| Crystal | Space group | Case | Method | Remark | Result | experiment |
|---|---|---|---|---|---|---|
| B-Ta2O5 | C2/c | (001) surface, 8.1 Å film | HSEsol | - | calculated band gap E_g 4.41 eV | bulk Ta2O5 (phase not stated): band gap = 4.0 eV (approximate) |
| InN | - | - | DFT-PBE | - | V/N 16.1 Å^3/atom | volume = 15.39 Å³/atom (diffraction) |
| PbSn | Pmma | (110) surface, 11.8 Å film | DFT-PBE | - | average DOS within approximately ±0.2 eV of the Fermi level 0.565 states/eV per atom | - |
| ordered W₀.₅Mo₀.₅ (010) surface | #65 | 6.7 Å thick | vdW-DF | doubtful | average DOS within approximately ±0.2 eV of the Fermi level 0.922 states/eV per atom | - |
| W₃ReS₆Se₂ | #156 | - | PBE+D3(BJ) | doubtful: the average over energy may be far from the value at the Fermi level itself, and can even change the other way | average DOS within approximately ±0.4 eV of the Fermi level 0.241 states/eV per atom | - |
| GeHf₅N₈ | #82 | neutral interstitial H atom, supercell size: 28 atoms | DFT-PBE | - | largest atomic shift in the host crystal 0.178 Å | - |
| honeycomb IrNa₂O₃ | - | - | DFT-PBEsol | - | average DOS within approximately ±0.4 eV of the Fermi level 0.484 states/eV per atom; spin polarization near E_F -38.61 %; largest on-site spin moment 0.598 Bohr magnetons | ordered moment = 0.22 μB (single crystal, for Ir, single-crystal neutron diffraction) |
| In₃La | - | slab model of the (111) surface, approx. thickness 8 Å, Pb instead of the outermost In | DFT-PBE | - | work function 3.61 eV | - |
| ordered Cd₀.₅Hg₀.₅Se₀.₂₅Te₀.₇₅ (112̄0) surface | #156 | 9.1 Å thick | AM05 | doubtful: it includes the strain energy of another functional's geometry | γ_surf 0.15 J/m^2 | - |
| ordered Ta₀.₅Nb₀.₅C (112̄0) surface | #187 | 5.5 Å thick | DFT (LDA) | - | γ_surf 2.49 J/m^2 | - |
| cubic SrSi₂ (001) surface | - | 9.7 Å thick | DFT-PBEsol | - | average nearest-neighbor distance 2.628 Å; film thickness t from the outermost nuclear positions 8.499 Å; minimum nearest-neighbour distance 2.338 Å | - |
| Ga₂Hf (001) surface | #141 | 18.9 Å thick | vdW-DF-C09 | doubtful: it includes the strain energy of another functional's geometry | γ_surf 1.65 J/m^2 | - |